Calculations on ErLiSeS in R3m, rhombohedral with hybrid DFT (HSE06) (remark: 4f levels left out) yield a calculated band gap of 2.65 eV.
With hybrid DFT (HSE06), we obtain for ZnAgTlF6 in P-31c, trigonal a calculated band gap of 2.28 eV.
With r²SCAN+U, we obtain for γ-UNa2F6 a calculated band gap of 2.08 eV.
With r²SCAN+rVV10, we obtain for SrAuBi in P-6m2 a calculated band gap of 0.00 eV.
With hybrid DFT (HSE06), we obtain for rhombohedral ScCuO2 a calculated band gap of 3.60 eV. Measurements on it find an optical gap of 3.88 eV (3-layer polytype, powder, UV-vis absorption spectra).
Calculations on RuNiSrGe2 in I-4m2, tetragonal with DFT (r2SCAN) yield a calculated band gap of 0.00 eV.
With hybrid DFT (HSE06), we obtain for BiInPd4 in C2/m, monoclinic a calculated band gap of 0.00 eV.
Calculations on RaCuCmSe3 in Cmcm, orthorhombic with r²SCAN+rVV10 yield a calculated band gap of 1.38 eV.
With hybrid DFT (HSE06), we obtain for GaSr2CsO4 in Cmcm, orthorhombic a calculated band gap of 3.95 eV.
With DFT (r2SCAN), we obtain for Fe2VSc in P4/mmm, tetragonal a calculated band gap of 0.00 eV.
With DFT (r2SCAN), we obtain for In3Ir2MgCa2 in Cm, monoclinic a calculated band gap of 0.00 eV.
Calculations on Gd2Si4CN6 in P21/c, monoclinic with hybrid DFT (HSE06) yield a calculated band gap of 4.25 eV.